Simulation summary

At the r²SCAN+D3(BJ)-ATM level, CaGePd₃ [P4mm] shows an out-of-plane (c-axis) ρλ product of 16.48 10⁻¹⁶ Ω m². At the PBEsol level, CdMgS₃TeZn₂ [Cm] shows a bulk modulus B of 59 GPa. At the PET-OMat-S (machine-learned potential) level, BeCdSe₂ [Pmc2₁] shows a formation energy of -0.7 eV atom⁻¹. At the HSE06 level, Al2CO [I-42d] shows a computed direct gap E_g,dir of 3.261 eV. At the r2SCAN level, N₂Sc₃ [R3̄m] (remark: without LO-TO splitting) shows a highest Γ-point phonon frequency of 532 1/cm. At the r2SCAN level, Ag₂AuTe₄TiTl [P4̄2m] shows a min. optical phonon freq. at Γ (imag. as negative) of 27.61 1/cm. According to LDA, Ga₂InP₃ [P3m1] ((0001) plane strained biaxially by +1.6%) has a strain energy of 5.893 meV/atom and an average in-plane stress (tensile positive) of 2.687 GPa. At the PBEsol level, AcN₄VZn₂ [I4̄2m] (+2% [001] uniaxial strain) shows a strain energy of 1.216 meV/atom and a uniaxial normal stress (compression negative) of 1.453 GPa. According to optB86b-vdW, CaMg₂Se₃ [Immm] has a volume of 22 Å3/atom. According to r2SCAN, BaN₈OSi₆ [Imm2] ((001) plane strained biaxially by -2.4%) has a maximum distance from Ba to its first-shell neighbors of 2.800 Å and a perpendicular strain ε_⊥ along the (001) normal of 1.047 %. According to vdW-DF3-opt2, h-BN [P63/mmc] (+1.5% shear strain between [1-100] and [0001]) has a strain energy of 0.037 meV/atom and a shearing stress (τ) of 0.088 GPa. According to r2SCAN, TiNi2B2 [I4/mmm] has a formation energy of -0.6 eV atom⁻¹. According to r2SCAN, Cu₂PbSe₄Zn [I4̄] has a formation energy of -0.4 eV atom⁻¹. According to B3PW91, ordered Zn₀.₄Hg₀.₆Te [I4̄m2] has a computed E_g of 0.9 eV. According to LDA, InRbSe [Cmcm] (+2% [010] uniaxial strain) has a min. optical phonon freq. at Γ (imag. as negative) of 45.95 1/cm. According to HSE06, NbO [Pm3̄m] has a min. optical phonon freq. at Γ (imag. as negative) of 141.0 1/cm. According to rSCAN, Ag₂MgSiTe₄ [I4̄2m] has a computed E_g of 0.9 eV. At the HLE17 level, Cu₂SnTe₃ [Imm2] shows a DOS within ~0.2 eV of E_F of 0.091 states/eV per atom. According to revTPSS, Hf4Ti4BiAsSb2 [Amm2] (remark: doubtful: it includes the strain energy of another functional's geometry) has a formation energy of -0.6 eV atom⁻¹. According to PET-OMat-S (machine-learned potential), As₄Th₃ [R3̄m] (remark: without LO-TO splitting) has a highest Γ-point phonon frequency of 186 1/cm. At the PBEsol level, InAgZn [P-6m2] shows a volume of 19 Å3/atom. At the PET-OMat-S (machine-learned potential) level, CuAl2-type FeSn₂ (remark: not the ground state) shows a volume of 19 Å3/atom. When FeSn2 (I4/mcm) is measured, the volume is 18.92 Å³/atom (295 K, diffraction). According to AM05, As₄Mo₂TaW [Pmm2] (cell parameters taken from TaWMo₂P₄) has a DOS within ~0.2 eV of E_F of 0.453 states/eV per atom. According to PBEsol, InO₄V [I4₁/a] has a min. optical phonon freq. at Γ (imag. as negative) of 126.9 1/cm, a ⟨ε_∞⟩ of 5.978, a n_∞ (orientational average) of 2.445 and an optical anisotropy Δn (n_e − n_o) of -0.152. According to WC, Cu2In [Fd-3m] has a min. optical phonon freq. at Γ (imag. as negative) of 54.20 1/cm. According to PBEsol, TlHF2 [R-3m] (-1% uniaxial strain along [0001]) (remark: without LO-TO splitting) has a highest Γ-point phonon frequency of 1453 1/cm. According to PET-OMat-S (machine-learned potential), Ge₂Pb₂STe₃ [R3m] has a volume of 30 Å3/atom. According to HSE06+D3(BJ), TaS2 [R-3m] (-2.4% uniaxial strain along [1-100], other dimensions held) has a computed E_g of 0.0 eV. At the r2SCAN level, CaAlSi [I41md] shows a DOS within ~0.2 eV of E_F of 0.336 states/eV per atom, a free-carrier plasma energy averaged over all directions of 3.965 eV, an ab-plane unscreened plasma frequency of 4.158 eV, an unscreened plasma frequency along c of 3.546 eV, a ρ_0λ averaged over transport directions of 19.72 10⁻¹⁶ Ω m² and a basal-plane resistivity scaling figure of merit (ρ_0λ) of 18.43 10⁻¹⁶ Ω m². According to LDA, V3Cu [Cmmm] (at 5 GPa) (remark: without LO-TO splitting) has a highest Γ-point phonon frequency of 294 1/cm. According to PET-MAD-S 1.6 (machine-learned potential), C₃SSe₂Y₆ [C2/m] ((001) plane strained biaxially by +1%) (remark: without LO-TO splitting) has a highest Γ-point phonon frequency of 454 1/cm. At the PET-OMAD-S (machine-learned potential) level, Ag₄AlGaPd₄ [Cmmm] shows a v_t (polycrystal) of 2.077 km s⁻¹ and an elastic Debye temperature θ_D of 281.0 K.